Computed values

cubic AuPd (Pm-3m) by MS2 => calculated band gap 0.00 eV
tetragonal Ga$_{2}$InP$_{2}$As (I-4m2) by PBE => cell parameter a 4.048 Å, unit-cell edge length c 17.29 Å
tetragonal Co$_{2}$IrTa (P4/mmm), Au$_{Ir}$ center, sublattice concentration 1/8 by PBE => cell parameter a 3.782 Å, unit-cell edge length c 3.697 Å, mean dopant–neighbour distance over the 12 closest atoms 2.685 Å, relative change in mean atomic volume 0.573 %
tetragonal Ni$_{2}$YB$_{2}$C (I4/mmm), V$_{C}^{×}$ center, 30-site supercell, all Δμ = 0 relative to the elemental phases by rev-vdW-DF2 (remark: doubtful: it includes the strain energy of another functional's geometry) => formation energy 0.79 eV
rhombohedral Si$_{3}$C (R-3m), P$_{Si}$ center (next to 3 C), 4.17% P doping by r2SCAN => cell parameter a 3.442 Å, unit-cell edge length c 34.74 Å, mean dopant–neighbour distance over the 3 closest atoms 2.132 Å, relative change in mean atomic volume 0.267 %
rhombohedral In$_{3}$ScO$_{6}$ (R3), La$_{In}$ center (site 1 of 3), sublattice concentration 1/9 by MACE-MPA-0 (machine-learned potential) => energy of substitution -4.20 eV
TaNbC2 (R-3m), (11-20) surface, 4.7 Å film by PBEsol => γ$_{surf}$ 3.63 J/m^2
(010) monoclinic Cu$_{5}$PtCo surface (Cm), film thickness 3.9 Å by PBEsol => calculated band gap 0.00 eV
(110) tetragonal NbAs surface (I4$_{1}$md), film thickness 4.9 Å by HSE03 => calculated band gap 0.00 eV [experiment: bulk NbAs (I41md): band gap = 0 eV (metallic, no gap)]
willemite-II Si3N4 (I-43d), Al substituting for Si, 1 in 12 by PBE => calculated width of the largest electronic gap close to E$_{F}$ 4.022 eV, calculated occupied-unoccupied gap 0.000 eV [experiment: undoped Si3N4 (amorphous): band gap = 5.0 eV (298 K)]
orthorhombic IrTiO$_{4}$ (Cmmm), N$_{O}$ center (next to 1 Ir and 2 Ti), sublattice concentration 1/16 by PBEsol => DOS near E$_{F}$ (about ±0.4 eV) 0.394 states/eV per atom
CdHgTe2 (P3m1), (11-20) surface, 9.2 Å film by PBEsol+D3(BJ) => IP 5.14 eV
HfO2 (P42/nmc), (100) surface, 10.8 Å film by LDA => IP 6.20 eV
rhombohedral TaTiCN (R3m), S$_{N}$ center, sublattice concentration 1/7 by PBEsol => energy of substitution 2.42 eV
(100) monoclinic Zn$_{2}$Mg$_{3}$O$_{5}$ surface (C2/m), film thickness 8.7 Å by PBE => conduction band minimum below the vacuum level 4.01 eV
(10-11) rhombohedral SnIn$_{3}$Au$_{2}$ surface (R-3m), film thickness 4.0 Å by PBEsol => vacuum work function 4.14 eV